First-principles data

With HSE06, we obtain for Li2FeTe2 (P-4m2) (FM state) a net magnetic moment μ of 0.80 Bohr magnetons per atom.
With PBEsol, we obtain for a sheet of WS2 (+1.5% biaxial strain in its plane) an ionisation energy of 5.74 eV.
Calculations on wurtzite cadmium sulfide (+2% axial strain along [11-20] at fixed cross-section) with PBEsol yield an average nearest-neighbor distance ⟨dNN⟩ of 2.540 Å, a minimum first-shell coordination distance d_min of S of 2.540 Å and a longest S–neighbour distance in the first coordination sphere of 2.546 Å.
With MACE-MPA-0 (machine-learned potential), we obtain for YCu2PS2 (I4/mmm) (remark: without LO-TO splitting) a top zone-centre optical mode of 286 cm-1.
Calculations on an atomically thin sheet of WAsBr (biaxial in-plane strain ε = +2%) with PBEsol (remark: without LO-TO splitting) yield a top zone-centre optical mode of 270 cm-1.
With LDA, we obtain for RbInZr2O6 (I-42m) a volume per atom of 12.9 Å³ per atom.
Calculations on Al2NP (P-6m2) with optB88-vdW (remark: doubtful: it includes the strain energy of another functional's geometry) yield a formation enthalpy of -0.09 eV atom⁻¹.
With LDA, we obtain for MgCdZn4O6 (P3m1) (ε_[1-100] = +1%, uniaxial) (remark: doubtful: the gap is so narrow that the bands may be inverted) a hole eff. mass (directional harmonic avg.) of 0.503 m0.
With LDA, we obtain for InAlO3 (Pm-3m) a formation enthalpy of -2.25 eV atom⁻¹.
With PBE, we obtain for SnTiO4 (Pmn21) a formation enthalpy of -2.32 eV atom⁻¹.
Calculations on Cs2LiTe3 (Cmcm) with PBEsol (remark: doubtful) yield an electronic density of states near the Fermi level (within about 0.4 eV) of 0.418 states/eV per atom.
Calculations on CdZnS2 (Pm) with PBEsol yield a volume per atom of 21.9 Å³ per atom.
Calculations on Ga4SbAs3 (P-43m) with PBEsol yield a volume per atom of 24.1 Å³ per atom.
With PBEsol, we obtain for LiPbSi (P63/mmc) a volume per atom of 20.7 Å³ per atom.
With PBE, we obtain for SnSiO4 (Cmmm) (+1% axial strain along [100] at fixed cross-section) an average nearest-neighbor distance ⟨dNN⟩ of 1.864 Å, a minimum first-shell coordination distance d_min of Si of 1.793 Å and a longest Si–neighbour distance in the first coordination sphere of 1.880 Å.
With MACE-MPA-0 (machine-learned potential), we obtain for Hf3Cr2N5 (R-3m) a lowest optical phonon frequency at Γ (imaginary shown as negative) of 57.92 cm-1.
With HSE06, we obtain for W2MoSi6 (C222) (+3% biaxial strain in the (001) plane) a calculated Eg^dir of 0.723 eV.
Calculations on OsAl2 (I4/mmm) (-1.6% biaxial strain in the (001) plane) with HSE06+D3(BJ)+SOC (remark: doubtful: the step to a band edge, which was taken from another method's bands, may not hold here) yield a calculated energy gap of 1.20 eV.
Calculations on Au3Pd2Cu2Al2 (P3m1) (ε_[0001] = +1.5%, uniaxial) with SevenNet-0 (machine-learned potential) yield a volume per atom of 15.4 Å³ per atom.
With PBEsol, we obtain for PbPdCo2O4 (P2/m) (ε_[010] = +0.75%, uniaxial) (remark: doubtful) an electronic density of states near the Fermi level (within about 0.2 eV) of 0.309 states/eV per atom.
With r2SCAN, we obtain for LiPdAl2 (Fm-3m) an electronic density of states near the Fermi level (within about 0.2 eV) of 0.213 states/eV per atom and an average electron speed at the Fermi level of 11.23 10⁵ m/s.
Experimentally, unstrained InGaO3 (P63/mmc) has a = 3.31, c = 12.039 Å (diffraction). Calculations on InGaO3 II (ε_[0001] = +1.5%, uniaxial) with PBEsol yield a cell length a of 3.314 Å, a lattice parameter c of 12.24 Å, a density ρ of 6.631 g cm⁻³, an average nearest-neighbor distance ⟨dNN⟩ of 1.998 Å, a minimum first-shell coordination distance d_min of O of 1.913 Å and a longest O–neighbour distance in the first coordination sphere of 2.195 Å.
With LDA, we obtain for InGaAl2O6 (Cm) (+1.5% equibiaxial strain in (010)) a calculated Eg^dir of 2.623 eV.
Calculations on Zr2SnHfO8 (I-42m) with HSE06 yield a calculated energy gap of 5.27 eV.